DFT results

Task: estimate the r2SCAN result for rhombohedral nickel monosulfide.
Answer: volume 13.9 Å³/atom
Experiment gives NiS (R3m) a volume of 14.02 Å³/atom (diffraction).

Q: What does r²SCAN+U give for VO2 (Pnma)?
A: The volume is 15.2 Å³/atom.
Experimentally, VO2 (P21/c) has a volume of 9.79 Å³/atom (diffraction).

Task: estimate the r2SCAN result for a chemically disordered alloy of Zr<sub>1.5</sub>Nb<sub>1.5</sub>Zn<sub>3</sub>N (Fd-3m).
Answer: volume 14.9 Å³/atom

Task: estimate the r2SCAN result for a random alloy of ScRu0.5Mn1.5 (P63/mmc).
Answer: volume 16.4 Å³/atom

Task: estimate the r²SCAN+rVV10 result for a chemically disordered alloy of Hg<sub>0.867</sub>Ru<sub>0.133</sub>S (F-43m).
Answer: volume 24.4 Å³/atom

Q: What does r2SCAN give for a chemically disordered alloy of CuGaSSe (I-42d)?
A: The volume is 20.1 Å³/atom.

Task: estimate the r2SCAN result for HfTi<sub>5</sub>N<sub>5</sub> (C2/m).
Answer: volume 10.8 Å³/atom

Task: estimate the r²SCAN+rVV10 result for a chemically disordered alloy of Bi<sub>1.875</sub>As<sub>0.125</sub>S<sub>3</sub> (Pnma).
Answer: volume 25.0 Å³/atom

Task: estimate the r2SCAN result for a random alloy of Pt0.867Ag0.133S (P42/mmc).
Answer: volume 19.1 Å³/atom

Task: estimate the r²SCAN+U result for Mg<sub>3</sub>VO<sub>4</sub> (P2/c).
Answer: volume 9.5 Å³/atom

Q: What does r2SCAN give for Sm<sub>2</sub>ErYP<sub>4</sub> (P2/m)?
A: The volume is 23.5 Å³/atom.

Q: What does r2SCAN give for Zn<sub>2</sub>Sn<sub>2</sub>AsP<sub>3</sub> (C2)?
A: The volume is 23.2 Å³/atom.

Task: estimate the r2SCAN result for beta-lanthanum scandium borate.
Answer: volume 11.1 Å³/atom
Measurements on LaSc3(BO3)4 (Cc) find a volume of 11.10 Å³/atom (diffraction).

Task: estimate the r²SCAN+rVV10 result for a random alloy of In0.622Al0.378As (F-43m).
Answer: volume 25.9 Å³/atom

Q: What does r2SCAN give for beta-niobium monohydride?
A: The volume is 10.4 Å³/atom.

Q: What does r2SCAN give for yttrium oxyorthogermanate (Y<sub>2</sub>GeO<sub>5</sub>) (C2/c)?
A: The volume is 14.1 Å³/atom.
Measurements on Y2GeO5 (C2/c) find a volume of 14.09 Å³/atom (300 K, diffraction).